First-principles data

With r2SCAN, we obtain for the neutral N self-interstitial (Nᵢ) in cubic B1 N1 in F4̄3m (54 atoms per supercell) a total spin moment per cell of 1 Bohr magnetons and a maximum local spin moment of 0.338 Bohr magnetons.
Calculations on Ga substituting for Al (GaAl) in tetragonal Al2 Co3 Si1 in P4/mmm (sublattice concentration 1/8) with r2SCAN yield an a-axis lattice constant of 2.792 Å, a c lattice constant of 8.506 Å, a mean distance between the dopant and its 14 nearest neighbours of 2.616 Å and a volumetric strain based on volume per atom of 0.240 %.
Calculations on a (101̄0)-oriented film of Al3 Ir2 Pd1 Zr3 (thickness: approx. 12 Å, indexing: ordered cell) with HSE06 yield a DOS within ~0.2 eV of EF of 0.511 states/eV per atom.
With r²SCAN+D3(BJ), we obtain for a sheet of Sc2STe2 in Cm (1 layer) a cleavage energy Ecl of 0.34 J/m2.
Calculations on neutral Sb on the As site (SbAs) in tetragonal As1 Sb1 U1 in P4/nmm (24-atom cell, chemical potentials of the pure elements) with SOGGA11 (remark: doubtful: it includes the strain energy of another functional's geometry) yield an E_form of 1.26 eV.
With HSE06, we obtain for a neutral Te vacancy in a sheet of SnTeS4 (36-atom cell) an EA of 6.22 eV.
Calculations on the (010) surface of monoclinic Al2 As2 In1 N1 in Cm (3.7 Å thin film) with MS-PBEl yield a valence band maximum below the vacuum level of 5.57 eV.
Calculations on tetragonal Ga1 Ge1 Mn1 in I4/mmm with HSE06 yield a calculated energy gap of 0.00 eV.
Calculations on a nanosheet of orthorhombic F1 Ga1 S1 in Pnnm (layer number N = 1) with HSE06+BSE yield a lowest direct exciton binding energy of 1.332 eV and a lowest dipole-allowed exciton energy of 3.770 eV.
With r2SCAN, we obtain for Zn substituting for B (site 2 of 5) in Al2B5N7 in R3m (5% Zn) an a-axis lattice constant of 2.743 Å, a c lattice constant of 47.28 Å, a mean distance between the dopant and its 4 nearest neighbours of 1.885 Å and a volumetric strain based on volume per atom of 2.526 %.
With HSE06, we obtain for a neutral O vacancy in hexagonal LaH3O3 in P63/m (28-atom cell) a calculated largest energy gap near the Fermi level of 4.873 eV and a calculated energy gap between occupied and unoccupied states of 4.873 eV.
Calculations on Ag substituting for Al (AgAl) (next to 8 Al and 4 Ti) in HfGa2-type TiAl₂ (sublattice concentration 1/16) with LDA yield a DOS within ~0.4 eV of EF of 0.475 states/eV per atom.
Calculations on rhombohedral I6 Li2 Te1 in R3̄ with HSE06+D3 yield an electron band mass of 1.23 m0.
Calculations on rhombohedral Al9 Co1 Ni5 in R3 with MEAM (force field) yield a speed of sound (shear waves, polycrystal) of 3.455 km/s and a Debye temperature (elastic) of 476.7 K.
Experimentally, undoped MgSiP2 (chalcopyrite, I-42d) has a band gap of 2.03 eV (298 K, pseudodirect, E perpendicular to c, photoconductivity). With r2SCAN, we obtain for Cl substituting for P (ClP) in chalcopyrite MgSiP₂ (sublattice concentration 1/32) a calculated largest energy gap near the Fermi level of 0.956 eV and a calculated energy gap between occupied and unoccupied states of 0.036 eV.
Calculations on Si substituting for Al (10-fold site) in ScV4Al8 in I4/mmm (1 in 16) with r²SCAN+SOC yield a DOS within ~0.4 eV of EF of 0.577 states/eV per atom.
With HSE12s, we obtain for P substituting for B in Ru7B3 in P63mc (16.7% P) a DOS within ~0.4 eV of EF of 0.680 states/eV per atom.
With MACE-MPA-0 (machine-learned potential), we obtain for tetragonal Mn1 Pb2 in I4/mcm (remark: not the ground state) an elastic stiffness c44 of 14.87 GPa, a highest phonon frequency at q = 0 for the cell used in the calculation of 110.9 cm-1, a Poisson's ratio (Voigt–Reuss–Hill average) of 0.341, a longitudinal acoustic velocity (polycrystalline average) of 2.485 km/s, a speed of sound (shear waves, polycrystal) of 1.222 km/s and a Debye temperature (elastic) of 140.6 K.
With HSE06, we obtain for the (11-20) surface of BaZn2Al in R-3m (8.8 Å film) a calculated energy gap of 0.00 eV.
Calculations on a neutral Nb monovacancy (VNb) (site 3 of 3) in trigonal C3 Nb3 Ta1 W2 in P3m1 (36 atoms per supercell) with r2SCAN yield an average outward breathing displacement of the defect's nearest neighbours of -0.004 Å and a maximum displacement of a host atom from its unrelaxed position of 0.096 Å.
With PBEsol, we obtain for orthorhombic Ni1 O3 Tl1 in Pnma a DOS within ~0.4 eV of EF of 0.378 states/eV per atom, a degree of spin polarisation around EF of -0.04 % and a maximum local spin moment of 0.050 Bohr magnetons.
Calculations on the (112̄0) surface of rhombohedral Cd1 Se1 Te4 Zn4 in R3m (8.6 Å thin film) with PBEsol+D3(BJ) (remark: doubtful: it includes the strain energy of another functional's geometry) yield a surface energy of 0.50 J/m2.
When BiVO4 (I41/amd) is measured, the volume is 14.63 Å³/atom (diffraction). With revTPSS, we obtain for tetragonal zircon BiVO4 in I41/amd a mean atomic volume of 14.5 Å^3/atom.
Calculations on the (110) surface of Au2AgZn in P4/mmm (4.2 Å film) with r²SCAN+SOC yield a work function Φ of 4.63 eV.